DFT-LDA run on InGa2AlAs4 (#8) finished: cell volume per atom = 23.5 Å3/atom
r2SCAN meta-GGA run on β-Co finished: cell volume per atom = 10.8 Å3/atom [measured: volume = 11.17 Å³/atom (diffraction)]
MACE-MPA-0 (machine-learned potential) run on La2CrN2O2 (#187), pressure: 3 GPa finished: cell volume per atom = 15.1 Å3/atom
PET-MAD-S 1.6 (machine-learned potential) run on Li2SrTa2Se7 (#139) finished: cell volume per atom = 22.9 Å3/atom